Calculated properties

Nb7Zr5N3 (space group P4/mmm, No. 123) was studied in r²SCAN, where its volumetric mass density equals 7.78 g/cm^3, its E_compound − E_competing phases equals 55 meV/atom, its cohesive energy per atom equals 6.61 eV atom⁻¹ and its DOS(E_F) equals 0.99 per eV per atom.
Within GGA-PBE, AlPtLaO (space group P4/nmm, No. 129) is found to have a volumetric mass density of 8.04 g/cm^3, an E_compound − E_competing phases of 80 meV/atom, a cohesive energy per atom of 6.06 eV atom⁻¹ and a DOS(E_F) of 0.31 per eV per atom.
Within GGA-PBE, sodium niobate (space group Cmcm, No. 63) is found to have a volume of 12.2 Å³ per atom. Measurements on NaNbO3 (Pbcm) find a volume of 11.89 Å³/atom (diffraction).
Ba3TiO5 (space group I4/mcm) was studied in the RPA on formation and cohesion (on PBEsol's orbitals), where its atomisation energy per atom within the random phase approximation (RPA) equals 5.53 eV atom⁻¹.